{"formula": "Al₉NiRu₂Mo₄", "sg": "P4mm", "xc": "BEEF-vdW", "cell volume per atom [A^3/atom]": 14.8}
{"formula": "Pd₃Si", "sg": "Pm-3m", "xc": "rev-vdW-DF2", "cell volume per atom [A^3/atom]": 14.3}
{"formula": "C₄H₂₀B₄Cl₂N₂O₆", "sg": "P-1", "xc": "HSE06+D3", "cell volume per atom [A^3/atom]": 9.4}
{"formula": "TiAl2", "sg": "Pmmn", "case": "-0.75% biaxial strain in the (001) plane", "xc": "r2SCAN", "cell volume per atom [A^3/atom]": 16.2, "experimental value": "unstrained TiAl2 (Cmmm): volume = 16.09 Å³/atom (diffraction)"}
{"formula": "CdNaI₃", "sg": "R-3", "case": "+1% biaxial strain in the (0001) plane", "xc": "HSE06", "cell volume per atom [A^3/atom]": 37.6}
{"formula": "ThCr2Si2-type Pd₂BaAs₂", "sg": "I4/mmm", "case": "at 3 GPa", "xc": "PBEsol", "cell volume per atom [A^3/atom]": 19.9}
{"formula": "Cd₅TaSc₄", "sg": "P4/mmm", "xc": "HSE06", "cell volume per atom [A^3/atom]": 21.2}
{"formula": "HfAg₂Se₃", "sg": "C2/m", "case": "at 2 GPa", "xc": "PET-OMat-S (machine-learned potential)", "cell volume per atom [A^3/atom]": 23.1}
{"formula": "Cu₃NaSe₂", "sg": "R-3m", "xc": "PBEsol", "cell volume per atom [A^3/atom]": 17.6}
{"formula": "Sn₂In₂Au₅", "sg": "P-3m1", "case": "at 0.5 GPa", "xc": "PBEsol", "cell volume per atom [A^3/atom]": 21.2}
{"formula": "Hg₂Cd₅Se₇", "sg": "R3m", "xc": "HSE06", "cell volume per atom [A^3/atom]": 29.2}
{"formula": "Ga₇PAs₄Sb₂", "sg": "R3m", "xc": "LDA", "cell volume per atom [A^3/atom]": 23.4}
{"formula": "ordered Sn₀.₂Ge₀.₂Si₀.₆", "sg": "Imm2", "xc": "PET-OMat-S (machine-learned potential)", "cell volume per atom [A^3/atom]": 23.8}
{"formula": "SrBaB₂F₁₀", "sg": "Imm2", "xc": "HSE06", "cell volume per atom [A^3/atom]": 13.4}
{"formula": "SbInF₆", "sg": "R-3", "case": "-0.75% biaxial strain in the (0001) plane", "xc": "SevenNet-0 (machine-learned potential)", "remark": "doubtful: it relaxed to a cell whose proportions differ from the given one's by over 8%", "cell volume per atom [A^3/atom]": 18.6}
{"formula": "AlTi₄C₂Se", "sg": "P-6m2", "xc": "GAM", "cell volume per atom [A^3/atom]": 13.5}
{"formula": "PbGe₃C", "sg": "Imm2", "xc": "r2SCAN", "cell volume per atom [A^3/atom]": 19.6}
{"formula": "Mn₄CaBaSb₄", "sg": "Pm", "xc": "PET-OMat-S (machine-learned potential)", "remark": "doubtful: it relaxed to a cell whose proportions differ from the given one's by over 8%", "cell volume per atom [A^3/atom]": 24.6}
{"formula": "Al₂NiCo", "sg": "Fm-3m", "xc": "r2SCAN", "cell volume per atom [A^3/atom]": 11.7}
{"formula": "AlCu₂Rh₂Ti₃", "sg": "Pmm2", "xc": "MACE-MPA-0 (machine-learned potential)", "cell volume per atom [A^3/atom]": 14.7}
{"formula": "SmRbO₂", "sg": "R-3m", "case": "-1.5% uniaxial strain along [0001]", "xc": "PBEsol", "cell volume per atom [A^3/atom]": 17.4, "experimental value": "unstrained SmRbO2 (R-3m): volume = 18.23 Å³/atom (diffraction)"}
{"formula": "CaAl2Te4", "sg": "I422", "case": "+3% biaxial strain in the (110) plane", "xc": "HSE06", "cell volume per atom [A^3/atom]": 33.0}
{"formula": "Cu₅RuWNb", "sg": "Pmm2", "xc": "PBEsol", "cell volume per atom [A^3/atom]": 13.1}
{"formula": "YbRbSe₂", "sg": "R-3m", "case": "+0.5% biaxial strain in the (0001) plane", "xc": "PBEsol", "remark": "doubtful: two programs disagree under PBEsol", "cell volume per atom [A^3/atom]": 29.8}
{"formula": "NbV2C2", "sg": "R-3m", "xc": "PET-OMAD-S (machine-learned potential)", "cell volume per atom [A^3/atom]": 10.9}
{"formula": "AgIr₂LiO₆", "sg": "R3", "case": "+2% uniaxial strain along [11-20]", "xc": "PBEsol", "cell volume per atom [A^3/atom]": 10.6}
{"formula": "Pt₅Co", "sg": "Cmmm", "xc": "N12", "cell volume per atom [A^3/atom]": 14.5}
{"formula": "Al₃Pd₂Hf₃", "sg": "P-62m", "case": "-2% uniaxial strain along [1-100]", "xc": "PET-MAD-S 1.6 (machine-learned potential)", "cell volume per atom [A^3/atom]": 18.0}
{"formula": "GeHfO3", "sg": "Pm-3m", "case": "at 6 GPa", "xc": "HSE06", "cell volume per atom [A^3/atom]": 13.1}
{"formula": "NiCo₃Lu₂Si₄", "sg": "Ibam", "case": "Ibam order with 25% unlike pairs", "xc": "PET-OMat-S (machine-learned potential)", "cell volume per atom [A^3/atom]": 14.3}
{"formula": "AgPSe₂", "sg": "R-3m", "xc": "r2SCAN", "cell volume per atom [A^3/atom]": 20.1}
{"formula": "Sc₂Y₅LaO₁₂", "sg": "P1", "xc": "PET-MAD-S 1.6+D3(BJ) (machine-learned potential)", "cell volume per atom [A^3/atom]": 14.3}